Simulation summary

Ca4La2SiTe5 (space group P-3m1, #164)
functional: DFT-HSE06
calculated smallest direct gap: 0.55 eV

Ca3GeN3 (space group R-3, #148)
functional: DFT-HSE06
calculated smallest direct gap: 1.66 eV

tetragonal CsAuI3 perovskite
functional: r2SCAN+rVV10
calculated smallest direct gap: 0.57 eV
measured: optical gap 1.31 eV (distorted perovskite, optical reflectivity)

Ba2TiSi2O7Te (space group P4bm, #100)
functional: r2SCAN+U
calculated smallest direct gap: 1.86 eV

SnBrCl (space group Pnma, #62)
functional: HSEsol
calculated smallest direct gap: 3.62 eV
calculated electronic band gap E_g with SOC included: 3.39 eV
density: 4.75 g/cm^3
decomposition energy (negative if stable): 11 meV atom⁻¹

TlCa2LuO5 (space group C2/m, #12)
functional: DFT-HSE06
calculated smallest direct gap: 2.91 eV

YBS3 (space group P21, #4)
functional: r2SCANh
calculated smallest direct gap: 2.85 eV
density: 3.42 g/cm^3
decomposition energy (negative if stable): 63 meV atom⁻¹

Ba4NI4F (space group I222, #23)
functional: DFT-HSE06
calculated smallest direct gap: 2.63 eV

caesium tetrachlorogallate (space group Cc, #9)
functional: DFT-HSE06
calculated smallest direct gap: 5.81 eV

K2Fe2Sn3O10 (space group R3, #146)
functional: r2SCAN+U
calculated smallest direct gap: 1.35 eV

ZrI2Br (space group C2/m, #12)
functional: DFT-HSE06
calculated smallest direct gap: 1.36 eV
density: 4.43 g/cm^3
decomposition energy (negative if stable): 67 meV atom⁻¹

thallous bromide (space group P-6m2, #187)
functional: DFT-HSE06
calculated smallest direct gap: 2.82 eV
measured: TlBr (Pm-3m): smallest direct gap 3.05 eV (optical)

MnFeScO4 (space group Imma)
functional: DFT-HSE06
calculated smallest direct gap: 2.33 eV
density: 4.49 g/cm^3

Hg2ScBr5 (space group C2/m)
functional: DFT-HSE06
calculated smallest direct gap: 3.00 eV

Rb5AuSn4 (space group P-1, #2)
functional: DFT-HSE06
calculated smallest direct gap: 1.41 eV

Cs2NiSb2 (space group Pmma)
functional: DFT-HSE06
calculated smallest direct gap: 1.44 eV

CsZnBS3 (space group Ama2)
functional: DFT-HSE06
calculated smallest direct gap: 3.74 eV

Na2NiSnO4 (space group P2/m, #10)
functional: DFT-r2SCAN
calculated smallest direct gap: 1.93 eV

Na6PS5I (space group F-43m, #216)
functional: DFT-HSE06
calculated smallest direct gap: 3.35 eV

CsTlAl2O4 (space group F-43m, #216)
functional: DFT-HSE06
calculated smallest direct gap: 4.56 eV
calculated electronic band gap E_g with SOC included: 4.08 eV
density: 5.74 g/cm^3
decomposition energy (negative if stable): 32 meV atom⁻¹

W3TeSe5 (space group Cm, #8)
functional: DFT-HSE06
calculated smallest direct gap: 1.77 eV

SbAsF8 (space group P1)
functional: r2SCAN+D4
calculated smallest direct gap: 5.07 eV

NaNiF4 (space group P21/c, #14)
functional: DFT-HSE06
calculated smallest direct gap: 3.12 eV

α-aluminium oxide (space group R-3c, #167)
functional: DFT-r2SCAN
calculated smallest direct gap: 7.14 eV
measured: band gap 8.8 eV (α (sapphire))

LaLuO3 (space group R3c)
functional: DFT-HSE06
calculated smallest direct gap: 5.85 eV
measured: LaLuO3 (Pnma): optical gap 5.6 eV (at an unstated temperature, on a single crystal)

Li2ZnB2O5 (space group P1)
functional: DFT-HSE06
calculated smallest direct gap: 6.25 eV
density: 3.18 g/cm^3

K2B2S3O13 (space group C2, #5)
functional: DFT-HSE06
calculated smallest direct gap: 7.83 eV

InGaCm2O6 (space group P21/c)
functional: DFT-HSE06
calculated smallest direct gap: 4.40 eV

claudetite II (diarsenic trioxide)
functional: r2SCAN+D4
calculated smallest direct gap: 3.49 eV
measured: band gap 4.0 eV (monoclinic)

LaGdCoAlO6 (space group Pc, #7)
functional: r2SCAN+U
calculated smallest direct gap: 2.77 eV

HBO (space group I41md, #109)
functional: DFT-HSE06
calculated smallest direct gap: 9.55 eV

RhOBr (space group Pmmn)
functional: DFT-HSE06
calculated smallest direct gap: 1.65 eV